Cu1 Lu1 S2 in No. 156 was studied in r²SCAN, where its volume equals 19.4 Å³ per atom. In experiments on Cu1 Lu1 S2 (Pnma), the volume is 20.06 Å³/atom (diffraction). Within r2SCAN+rVV10, Br6 Cu1 Tl3 in No. 14 is found to have a volume of 29.5 Å³ per atom. Within HSE, Ga3 O14 Sb1 Si2 Sr3 in No. 150 is found to have a volume of 13.2 Å³ per atom. Within GGA-PBEsol, Ge2 Ni1 Y3 in No. 62 is found to have a volume of 21.6 Å³ per atom. Ge5 Ir3 in No. 14 was studied in r²SCAN, where its volume equals 16.5 Å³ per atom. Within r2SCAN+rVV10, wurtzite AlSb in P63mc is found to have a volume of 29.2 Å³ per atom. Measurements on AlSb (F-43m) find a volume of 28.86 Å³/atom (diffraction). Within r2SCAN+rVV10, rock-salt RaS is found to have a volume of 35.7 Å³ per atom. Within HSE06+D3, O1 S1 Sb2 Se1 in No. 12 is found to have a volume of 21.2 Å³ per atom. Within r2SCANh, ordered Mg$_{0.75}$Zn$_{0.25}$Se in No. 31 is found to have a volume of 25.4 Å³ per atom. La1 Pd1 Tl1 in No. 189 was studied in r²SCAN, where its volume equals 24.6 Å³ per atom. Experiment gives La1 Pd1 Tl1 (P-62m) a volume of 24.02 Å³/atom (diffraction). Within HSE06+D3, K3P in P63/mmc is found to have a volume of 32.1 Å³ per atom. In2BiSb in I-42d was studied in rev-vdW-DF2, where its volume equals 37.4 Å³ per atom.